InCl [#225] by optB86b-vdW → heat of formation -0.93 eV per atom [experiment: InCl (cubic, P213): formation enthalpy = -186.2 kJ/mol (298 K)]
CsAgCl2 [#119] by r2SCAN+rVV10 → heat of formation -1.49 eV per atom
La2Ge2Se [R-3m] by r2SCAN+rVV10 → heat of formation -1.40 eV per atom
Ca3Sb2 [P-3m1] by r²SCAN → heat of formation -1.20 eV per atom [experiment: formation enthalpy = -728 kJ/mol, or -1.51 eV/atom (La2O3 type (D5_2), 298 K)]
LiNbO3-type MgTiO3 [R3c] by HSE → heat of formation -3.07 eV per atom [experiment: MgTiO3 (R-3): formation enthalpy = -1570 kJ/mol (298 K, Kubaschewski's thermochemical tables)]
spinel ZnCo2O4 by r2SCAN+U → heat of formation -1.44 eV per atom
RbI3 [#69] by rev-vdW-DF2 → heat of formation -0.72 eV per atom [experiment: RbI3 (Pnma): formation enthalpy = -82.8 kcal/mol, or -0.898 eV/atom (298 K)]
BaSb2Te [#123] by GGA-PBEsol → heat of formation -0.59 eV per atom
CaPt2O4 [#131] by r²SCAN → heat of formation -1.33 eV per atom
Rb2CuSb [#63] by r2SCAN+rVV10 → heat of formation -0.38 eV per atom
Al2Zr3Te8Cl2 [#164] by r²SCAN → heat of formation -1.07 eV per atom
Tl8B2Se6BrCl [#8] by r²SCAN → heat of formation -0.52 eV per atom